DFT results

| crystal | space group | system | theory | result | measured |
|---|---|---|---|---|---|
| B2PSb | P3m1 | (11-20) surface plane, 6.9 Å thick film | GGA-PBE | EA 4.29 eV | - |
| CdZn5O6 | P3m1 | substitutional magnesium on the zinc site (site 3 of 5), Mg doping level: 20% | PBE0@PBE | calculated max. energy gap near EF 2.908 eV; calculated occupied-unoccupied gap 2.908 eV | - |
| fluorite-type CoSi2 | Fm-3m | (110) surface, 5.6 Å film | PET-MAD-S 1.6 (machine-learned potential) | surface energy 1.84 J m⁻² | - |
| NaNCO | R3m | (11-20) surface, 8.6 Å film | HSE06@PBE | ionization potential (IP) 7.12 eV | - |
| α-Fe | - | (001) surface plane, 12.5 Å thick film | GGA-PBE | workfunction 3.41 eV | work function = 4.67 eV ((001) face) |
| Li3Al2GaO6 | C2/m | - | PBE+D3 | V/N 8.0 Å³/atom | - |
| MgPd5P | P4/mmm | neutral Mg-on-P antisite, 28-atom cell | r²SCAN | mean outward displacement of first-shell atoms from the defect site 0.088 Å; displacement d_max of the most displaced host atom 0.089 Å | - |
| MgZnCd4O6 | Cm | - | AM05+U | calculated band gap 0.41 eV | - |
| ZnSiN2 | R3m | - | PET-OMat-S+D3(BJ) (machine-learned potential) | B0 174 GPa | - |
| Si2C | Imm2 | (100) surface plane, 8.1 Å thick film | GGA-PBE | ionization potential (IP) 5.16 eV | - |
| FeCo3B2 | Fmm2 | (110) surface plane, 7.3 Å thick film | GGA-PBE | workfunction 4.57 eV | - |
| LaNiPt4 | Cmmm | - | SevenNet-l3i5 (machine-learned potential) | B0 163 GPa | - |
| tetragonal BaFe2As2 | - | substitutional phosphorus on the arsenic site, 1 of 10 replaced | vdW-DF-cx | electronic density of states near the Fermi level (within about 0.4 eV) 0.781 states/eV per atom | - |
| Cd3ZnSe2Te2 | Cm | - | GGA-PBE | B0 41 GPa | - |
| ZrTe2 | P-3m1 | atomically thin sheet, thickness of 4 layers | LDA | workfunction 5.16 eV | - |
| B2Al2AsPSb2 | R3m | - | LDA | directional harmonic mean hole mass ⟨1/mh*⟩⁻¹ 0.251 mₑ | - |